Computed values

Crystal	Symmetry	Case	Theory	Remark	Result	measured
NiCoSi$_4$	P4/mmm, no. 123	-	DFT (PBEsol)	-	minimum optical phonon frequency ω$_{min}$ at the Γ point (imaginary modes negative) 183.9 cm-1	-
cubic double perovskite MoCaBa$_2$O$_6$	-	(001)-plane biaxial strain: +3%	DFT (PBEsol)	-	theoretical bandgap 1.9 eV	-
Cu$_2$As	P4/nmm, no. 129	-	DFT (r2SCAN)	-	N(E) within ~0.2 eV of E$_F$ 0.318 states/eV per atom	-
rutile IrO$_2$	-	uniaxial strain ∥ [001]: +1%	PET-OMAD-S (machine-learned potential)	without LO-TO splitting	highest Γ-point phonon frequency 771 cm-1	unstrained IrO2 (rutile, P42/mnm): highest zone-centre phonon = 752 cm⁻¹ (Raman scattering)
K2CaSiO4	I-42m	-	DFT (r2SCAN)	-	formation energy from the elements -2.5 eV atom⁻¹	-
Sn$_2$AuRh	P$\bar{3}$m1, no. 164	-	DFT (r2SCAN)	-	formation energy from the elements -0.3 eV atom⁻¹	-
PbTiO3	Pm-3m	-	hybrid DFT (HSE06)	-	theoretical smallest valence-to-conduction band gap at the same k-point 2.680 eV	-
monoclinic Nb$_6$C$_5$	-	(010)-plane biaxial strain: +1.5%	DFT (PBEsol)	-	N(E) within ~0.4 eV of E$_F$ 0.347 states/eV per atom; strain energy per atom 8.331 meV atom⁻¹; mean biaxial stress (tension positive) 7.524 GPa	-
FeMnTlF$_6$	C2/c, no. 15	-	DFT (r2SCAN)	-	net magnetization 0.0 μB per atom	-
Ga$_6$SbBi$_5$	Cm, no. 8	-	PET-MAD-S 1.6 (machine-learned potential)	-	polycrystalline shear modulus in the Voigt-Reuss-Hill approximation 24.93 GPa; modulus of elasticity (Hill average) 62.73 GPa; ν$_H$ 0.258; longitudinal sound speed in the polycrystalline material 3.318 km s⁻¹; aggregate shear-wave velocity V$_S$ 1.895 km s⁻¹; θ$_D$ from elastic constants 198.3 K	-
MgZnSiO4	Imma	-	DFT (PBEsol)	-	hole conductivity effective mass (directional harmonic mean) 1.119 m₀	-
CaBaSb$_4$	Pm, no. 6	-	DFT (PBEsol)	-	V/N 31 A^3/atom	-
CdFe$_4$Tb	P6$_3$/mmc, no. 194	-	DFT (PBE)	-	formation energy from the elements 0.0 eV atom⁻¹	-
AgCrS2	R3m	-	DFT (PBE)	-	maximum spin magnetic moment on a single atom 3.217 μ_B	ordered moment = 2.66 μB (for Cr, 1.5 K, neutron powder diffraction)
1T-SnSe$_2$	P$\bar{3}$m1, no. 164	-	DFT-LDA	doubtful: the gap is so narrow that the bands may be crossed or inverted	theoretical bandgap 0.0 eV	band gap = 1.0 eV (n-type)
PbBaS$_2$	R$\bar{3}$m, no. 166	uniaxial strain ∥ [11$\bar{2}$0]: -3%	hybrid DFT (HSE06)	-	theoretical smallest valence-to-conduction band gap at the same k-point 2.471 eV	-
GaInO3	P63/mmc	-	DFT (r2SCAN)	-	theoretical smallest valence-to-conduction band gap at the same k-point 2.325 eV	GaInO3 (β-Ga2O3 type, C2/m): band gap = 3.3 eV (approximate)
MgGeSe$_2$	-	2D sheet	DFT (PBEsol)	-	theoretical bandgap 1.0 eV	-
CoMnTaSc	P4mm, no. 99	-	PET-OMat-S (machine-learned potential)	-	bulk modulus K 153 GPa	-
CoTi	Pm$\bar{3}$m, no. 221	-	rSCAN	not the ground state; doubtful: it includes the strain energy of another functional's geometry	formation energy from the elements -0.4 eV atom⁻¹	formation enthalpy = -82.6 kJ/mol (298 K, direct synthesis calorimetry)
ZnHgSeTe	R3m, no. 160	(10$\bar{1}$0)-plane biaxial strain: -1%	DFT-LDA	-	strain energy per atom 1.328 meV atom⁻¹; mean biaxial stress (tension positive) -0.784 GPa	-
CaPbZr2O6	P4/mmm	-	DFT (PBE)	without LO-TO splitting	highest Γ-point phonon frequency 760 cm-1	-
MoWS$_2$Se$_2$	P3m1, no. 156	(0001)-plane biaxial strain: +0.75%	optB86b-vdW	-	average electron effective mass 0.57 m₀	-
HgZnS2	P3m1	at 2 GPa	PBE0@PBE	-	theoretical smallest valence-to-conduction band gap at the same k-point 1.964 eV	-
SnZnO$_3$	R32, no. 155	-	DFT (PBEsol)	-	lattice constant a 5.278 Å; cell parameter along the c axis 14.22 Å; crystallographic density D$_x$ 6.740 g/cc; average distance from each atom to its closest neighbor 2.033 Å; distance from oxygen to the closest atom in its first coordination shell 2.024 Å; longest O bond length in the first coordination shell 2.272 Å	-
SnGe7	P3m1	-	DFT (PBE)	-	V/N 25 A^3/atom	-
TiO2	Fd-3m	+2.4% biaxial strain in the (001) plane	DFT (PBE)	-	average electron effective mass 0.99 m₀	unstrained TiO2 (anatase, I41/amd): electron mass = 1 m_e (smallest effective mass, slightly oxygen-deficient)
Ni$_{10}$ZrBa	P6/mmm, no. 191	(0001)-plane biaxial strain: -2%	DFT (PBE)	-	N(E) within ~0.4 eV of E$_F$ 1.136 states/eV per atom; degree of spin polarisation around E$_F$ -32.31 %; maximum spin magnetic moment on a single atom 0.384 μ_B; strain energy per atom 10.17 meV atom⁻¹; mean biaxial stress (tension positive) -5.813 GPa	-
ZrHfSe$_4$	I$\bar{4}$m2, no. 119	+3% axial strain along [001] at fixed cross-section	DFT (PBE)	without LO-TO splitting	highest Γ-point phonon frequency 195 cm-1	-
SnCd$_4$SiO$_8$	F$\bar{4}$3m, no. 216	-	DFT (PBE)	-	polycrystalline shear modulus in the Voigt-Reuss-Hill approximation 35.45 GPa; modulus of elasticity (Hill average) 97.56 GPa; elastic tensor component C$_{11}$ 172.3 GPa; elastic tensor component C$_{12}$ 111.0 GPa; elastic tensor component C$_{44}$ 39.02 GPa	-
Bi2Se3	-	sheet, +3% biaxial strain in its plane	DFT-LDA	-	valence band maximum below the vacuum level 6.2 eV	-
PNbO$_4$	Cmmm, no. 65	-	SevenNet-l3i5 (machine-learned potential)	without LO-TO splitting	highest Γ-point phonon frequency 758 cm-1	-